Simulation summary

* orthorhombic MoO9Se2 [Cmmm, #65]: rSCAN (remark: doubtful: it includes the strain energy of another functional's geometry) formation energy -0.7 eV/atom
* Mo4SSe7, nanosheet, +1% biaxial strain in its plane: MS2 average electron effective mass 0.50 mₑ
* NbSSe, nanosheet, on the lattice of MoSeS: GGA-PBEsol (remark: doubtful) E_vac − EF 5.5 eV
* BaAgBi [P63/mmc], at 1.5 GPa: mBJ (remark: doubtful: the gap is so narrow that the bands may be crossed or inverted) theoretical smallest valence-to-conduction band gap at the same k-point 0.072 eV
* MgBi2TiO6 [R-3], +1.5% biaxial strain in the (0001) plane: GLLB-SC theoretical smallest valence-to-conduction band gap at the same k-point 4.428 eV
* trigonal S2Se8Sn5 [P-3m1, #164]: PBE+D3(BJ) formation energy -0.4 eV/atom
* orthorhombic Ge9Si [Imm2, #44]: r2SCAN meta-GGA volume 23 Å³/atom
* monoclinic NbS2Se6W3 [Pm, #6]: r2SCAN+rVV10 (remark: doubtful: it includes the strain energy of another functional's geometry) formation energy -0.7 eV/atom
* B2AlSb3 [P3m1]: PET-MAD-S 1.6 (machine-learned potential) softest optical mode frequency at q = 0 (negative if unstable) 39.00 cm⁻¹
* trigonal Bi2CaMg2 [P-3m1, #164], -4.5% uniaxial strain along [11-20]: GGA-PBEsol strain energy 11.83 meV atom⁻¹, uniaxial stress σ (positive in tension) -2.765 GPa
* hexagonal Ge3Si [P-6m2, #187], +1% uniaxial strain along [1-100]: Tersoff (force field) softest optical mode frequency at q = 0 (negative if unstable) 75.54 cm⁻¹
* tetragonal HfO4V [P-4m2, #115]: LDA+U largest local magnetic moment (spin contribution) 1.054 μ_B
* Pt4GeV [P-6m2]: DFT-LDA DOS near EF (about ±0.2 eV) 0.971 states/eV per atom, spin polarisation of the electronic states near the Fermi level 28.97 %, largest local magnetic moment (spin contribution) 0.875 μ_B
* tetragonal GeSc2Se2Te2 [I-4m2, #119], -3.6% biaxial strain in the (001) plane: r2SCAN meta-GGA lattice parameter along the a axis 5.569 Å, c-axis lattice parameter 11.11 Å, D_calc 5.549 g/cm3, mean NN distance 2.757 Å, shortest Ge–neighbor distance in the first coordination shell 2.787 Å, distance from germanium to the furthest atom in its first coordination sphere 2.838 Å
* monoclinic O4SiSn [P2, #3], +1.6% biaxial strain in the (010) plane: GGA-PBEsol hole conductivity effective mass (directional harmonic mean) 4.918 mₑ, strain energy 1.906 meV atom⁻¹, mean biaxial stress (tension positive) 1.331 GPa
* orthorhombic CGeSn2 [Pmn2_1, #31]: PBEsol+D3 DOS near EF (about ±0.2 eV) 0.090 states/eV per atom
* antifluorite magnesium stannide [Fm-3m, #225]: PET-OMat-S (machine-learned potential) G_VRH 18.48 GPa, Young's modulus (Voigt–Reuss–Hill average) 47.64 GPa, elastic stiffness constant C11 59.71 GPa, elastic stiffness constant C12 26.61 GPa, elastic stiffness constant C44 19.89 GPa, polycrystalline Poisson's ratio ν (Hill average) 0.289 [observed: shear modulus = 34.2 GPa (single crystal, isotropic average of measured single-crystal elastic constants), C11 = 82.4 GPa, C12 = 20.8 GPa (sound velocities), C44 = 36.6 GPa (300 K)]
* orthorhombic O5VW [Pmn2_1, #31], +2.4% biaxial strain in the (001) plane: GGA-PBEsol DOS near EF (about ±0.4 eV) 0.220 states/eV per atom, spin polarisation of the electronic states near the Fermi level 64.52 %, largest local magnetic moment (spin contribution) 0.719 μ_B, strain energy 11.34 meV atom⁻¹, mean biaxial stress (tension positive) 5.942 GPa
* Si5C3Ge2 [I-4m2]: GGA-PBEsol volume 14 Å³/atom
* monoclinic Ni3Sb2Sn2 [C2/m, #12]: PET-OMat-S (machine-learned potential) bulk elastic modulus 95 GPa
* rhombohedral NbSi2Ta [R-3m, #166]: GGA-PBEsol DOS near EF (about ±0.2 eV) 0.637 states/eV per atom, average band velocity magnitude at EF 4.915 10⁵ m/s
* Zr2S3Se, sheet: DFT-LDA (remark: doubtful: it includes the strain energy of another functional's geometry) formation energy -1.5 eV/atom
* rock-salt TiN [Fm-3m]: GGA-PBE volume 10 Å³/atom [observed: volume = 9.51 Å³/atom (diffraction)]
* tetragonal Cd3SnTe4 [P4/mmm, #123]: GGA-PBE formation energy -0.3 eV/atom